Computed values

[DFT-PBEsol] TiSb2 [I4/mcm, No. 140], zirconium substituting for titanium, substituted fraction x = 1/8: substitution energy = -0.28 eV
[DFT-PBE] Na2TaNbS6 [R3, No. 146]: energy of formation = -0.93 eV/atom
[revPBE] Hf3W3C5 [Cm, No. 8]: density of states within about 0.4 eV of the Fermi level = 0.355 states/eV per atom
[HSE06@PBE] Ga2Al3P2As3 [Imm2, No. 44], (100) facet, slab thickness = 8.0 Å: electron affinity = 3.89 eV
[PBE+D3(BJ)] ordered WS1.75Se0.25 [P3m1, No. 156], chlorine substituting for sulfur (site 1 of 7), substituted fraction x = 1/28: substitution energy = 1.68 eV
[DFT-PBEsol] Li3Ag [Fm-3m, No. 225], (110) facet, slab thickness = 4.5 Å: work function = 3.15 eV
[DFT-PBEsol] LaCu2Si2 [I4/mmm, No. 139], (100) facet, slab thickness = 8.2 Å: density of states within about 0.2 eV of the Fermi level = 0.462 states/eV per atom
[DFT-r2SCAN] SnPb2S3 [Immm], (100) surface, 8.3 Å film: electron affinity = 3.30 eV
[DFT-HSE06] SrPbTi2O6 [Pmm2] (remark: doubtful: the step to a band edge, which was taken from another method's bands, may not hold here): calculated widest gap near the Fermi level = 3.845 eV, calculated gap between filled and empty levels = 3.845 eV; vs experiment: Pb0.5Sr0.5TiO3 (alloy): optical gap = 3.55 eV (film)
[DFT-PBE] SnPtTe4 [C2/m], (100) surface, 21.9 Å film: work function = 4.41 eV
[MACE-MPA-0+D3(BJ) (machine-learned potential)] ordered In0.75Ga0.25Se [Pm, No. 6], nanosheet, 2L: cleavage energy = 0.29 J/m2
[DFT-PBE] KFe2As2 [I4/mmm, No. 139]: lattice constant a = 3.731 Å, lattice constant c = 14.29 Å, density = 5.020 g/cm³, mean distance to the nearest neighbour = 2.555 Å, shortest distance between two atoms = 2.342 Å; vs experiment: a = 3.841, c = 13.837 Å (ThCr2Si2-type tetragonal (122-type), powder)
[DFT-PBE] SnSe2, neutral tin vacancy defect in a sheet, supercell size: 36 atoms: work function = 5.94 eV
[DFT-PBE] Ni2B [I4/mcm, No. 140]: lattice constant a = 4.975 Å, lattice constant c = 4.264 Å, density = 8.069 g/cm³, mean distance to the nearest neighbour = 2.133 Å, shortest distance between two atoms = 2.132 Å; vs experiment: a = 4.98, c = 4.24 Å (CuAl2 type (C16)), density = 7.9 g/cm³ (CuAl2 type)
[DFT-PBEsol] Ba3GaN3 [P6_3/m, No. 176]: calculated smallest direct gap = 0.458 eV
[r²SCAN+D3(BJ)] HfSnS2Se2 [P3m1, No. 156], fluorine substituting for sulfur (next to 3 Hf), substituted fraction x = 1/8 (remark: doubtful): net spin moment of the cell = 0.250 μB, largest spin moment on one atom = 0.024 μB
[DFT-PBEsol] CuSn4 [Ccce, No. 68]: density of states within about 0.4 eV of the Fermi level = 0.431 states/eV per atom
[DFT-PBEsol] Al3V3N8 [P-6, No. 174], neutral aluminum-on-vanadium antisite defect, 28-atom supercell, elemental reference states (remark: doubtful: a reported test of magnetic order or of stability may not show what is said of it): defect formation energy = 0.49 eV
[DFT (LDA)] δ-WN [P-6m2, No. 187], (11-20) facet, slab thickness = 8.5 Å: density of states within about 0.2 eV of the Fermi level = 0.535 states/eV per atom
[DFT-r2SCAN] rock-salt HfN [Fm-3m, No. 225], neutral hafnium vacancy defect, 32-atom cell, N-rich growth conditions (remark: doubtful: it includes the strain energy of another functional's geometry): defect formation energy = -2.11 eV
[DFT-PBEsol] Sc2S3 [C2/m, No. 12], (010) facet, slab thickness = 21.9 Å: ionization energy = 5.39 eV
[DFT-PBEsol] ZrSi3O8 [Cmmm, No. 65], (100) facet, slab thickness = 9.1 Å: electron affinity = 4.87 eV
[DFT-PBEsol] CdGeN2 [P3m1, No. 156], carbon substituting for nitrogen (next to 1 Ge), 25% C substitution: lattice constant a = 3.250 Å, lattice constant c = 5.893 Å, mean distance from the doped site to its nearest neighbour = 1.877 Å, change in volume per atom = 0.476 %
[DFT-PBE] ordered In0.75Ga0.25As [R3m, No. 160], lead substituting for gallium, substituted fraction x = 1/4: lattice constant a = 4.348 Å, lattice constant c = 42.40 Å, mean distance from the doped site to its 4 nearest neighbours = 2.813 Å, change in volume per atom = 2.573 %